Calculated properties

CGa4Cl6O (R3m), at 1 GPa
functional: r2SCAN+D3(BJ)
atomic volume: 24 Å3/atom

Sr2Ca2Bi2Se (I4/mmm), at 2 GPa
functional: WC
atomic volume: 33 Å3/atom

C6H4ClNO2 (P-1, #2), at 1.5 GPa
functional: HSE06+D3
atomic volume: 10 Å3/atom
experiment: C6H4ClNO2 (P-1) at ambient pressure: volume 11.04 Å³/atom (90 K, diffraction)

LiAgGa2Se4 (I-4, #82)
functional: r2SCAN+D3(BJ)
atomic volume: 24 Å3/atom